DFT results

DFT-PBEsol predicts that monoclinic RuCoNi (space group Cm, monoclinic) ((100) in-plane biaxial strain of -1.2%) has a length of lattice vector a of 11.10 angstrom, a lattice parameter b of 2.515 angstrom, a lattice constant c of 4.994 angstrom, a D<sub>calc</sub> of 10.68 g/cm³, a mean NN distance of 2.464 angstrom and a d<sub>min</sub>(Ni–first shell) of 2.457 angstrom. DFT-PBEsol gives rhombohedral Fe<sub>2</sub>O<sub>3</sub> (space group R-3c, rhombohedral) ((0001) in-plane biaxial strain of -0.8%) (remark: doubtful: the run may have ended in a false, metastable or unconverged electronic or spin state) a length of lattice vector a of 4.691 angstrom. Measurements on unstrained Fe2O3 (hematite, R-3c) find a = 5.035 Å (powder, natural sample, XRD Rietveld refinement). DFT-PBEsol gives orthorhombic TiNbSi<sub>4</sub> (space group F222, orthorhombic) (-0.8% uniaxial deformation along [100]) a length of lattice vector a of 4.739 angstrom, a lattice parameter b of 8.249 angstrom, a lattice constant c of 8.600 angstrom, a D<sub>calc</sub> of 5.001 g/cm³, a mean NN distance of 2.534 angstrom and a d<sub>min</sub>(Si–first shell) of 2.517 angstrom. DFT-PBEsol predicts that trigonal HfZr<sub>2</sub>CN<sub>2</sub> (space group P3m1, trigonal) (+2.4% uniaxial deformation along [0001]) has a length of lattice vector a of 3.218 angstrom, a lattice constant c of 8.101 angstrom, a D<sub>calc</sub> of 9.164 g/cm³, a mean NN distance of 2.282 angstrom, a d<sub>min</sub>(C–first shell) of 2.267 angstrom and a distance from C to its farthest first-shell neighbor of 2.311 angstrom. DFT-PBEsol gives a sheet of MoSe2 a length of lattice vector a of 3.267 angstrom, a mean NN distance of 2.515 angstrom, an out-of-plane distance between the outermost atoms of 3.329 angstrom, a d<sub>min</sub>(Mo–first shell) of 2.515 angstrom and a distance from Mo to its farthest first-shell neighbor of 2.515 angstrom. DFT-r2SCAN gives hexagonal TiMoGe<sub>2</sub> (space group P-6m2, hexagonal) ((0001) in-plane biaxial strain of +1.6%) a length of lattice vector a of 3.090 angstrom, a lattice constant c of 7.799 angstrom, a D<sub>calc</sub> of 7.443 g/cm³, a mean NN distance of 2.623 angstrom, a d<sub>min</sub>(Ge–first shell) of 2.603 angstrom and a distance from Ge to its farthest first-shell neighbor of 3.090 angstrom. r2SCAN+D3(BJ) gives monoclinic Se (space group P2<sub>1</sub>/c, monoclinic) a length of lattice vector a of 9.305 angstrom, a lattice parameter b of 8.128 angstrom, a lattice constant c of 12.91 angstrom, a D<sub>calc</sub> of 4.304 g/cm³, a mean NN distance of 2.338 angstrom and an angle β between the conventional lattice vectors a and c of 92.78 deg. In experiments on Se (P21/c), a = 9.041, b = 8.969, c = 14.517 Å (single crystal, 150 K, single-crystal X-ray diffraction, on the paper's own axes) and the density is 4.8 g/cm³ (β). DFT-PBEsol gives orthorhombic RbLiTa<sub>2</sub>O<sub>6</sub> (space group Pmm2, orthorhombic) (+2% uniaxial deformation along [100]) a length of lattice vector a of 4.071 angstrom, a lattice parameter b of 7.954 angstrom, a lattice constant c of 3.989 angstrom, a D<sub>calc</sub> of 7.077 g/cm³, a mean NN distance of 2.030 angstrom and a d<sub>min</sub>(Li–first shell) of 1.979 angstrom. DFT (LDA) predicts that trigonal AgCu<sub>5</sub>Cl<sub>6</sub> (space group P3m1, trigonal) (+0.75% uniaxial deformation along [11-20]) has a length of lattice vector a of 3.670 angstrom, a lattice constant c of 19.00 angstrom, a D<sub>calc</sub> of 4.755 g/cm³, a mean NN distance of 2.256 angstrom, a d<sub>min</sub>(Cl–first shell) of 2.221 angstrom and a distance from Cl to its farthest first-shell neighbor of 2.436 angstrom. DFT-PBEsol gives rhombohedral CrVO<sub>3</sub> (space group R3c, rhombohedral) ((0001) in-plane biaxial strain of -0.5%) a length of lattice vector a of 4.794 angstrom, a lattice constant c of 14.01 angstrom, a D<sub>calc</sub> of 5.393 g/cm³, a mean NN distance of 1.934 angstrom, a d<sub>min</sub>(V–first shell) of 1.932 angstrom and a distance from V to its farthest first-shell neighbor of 2.004 angstrom. PBE+U gives tetragonal Cs<sub>2</sub>CuCrF<sub>6</sub> (space group I4/mmm, tetragonal) a length of lattice vector a of 6.823 angstrom and a lattice constant c of 7.839 angstrom. DFT-PBEsol predicts that Ni2Pt2GeSi3 (space group Pm) (at 5 GPa) has a length of lattice vector a of 5.816 angstrom, a lattice parameter b of 3.471 angstrom, a lattice constant c of 10.61 angstrom, a D<sub>calc</sub> of 10.30 g/cm³, a mean NN distance of 2.337 angstrom and a d<sub>min</sub>(Ni–first shell) of 2.251 angstrom.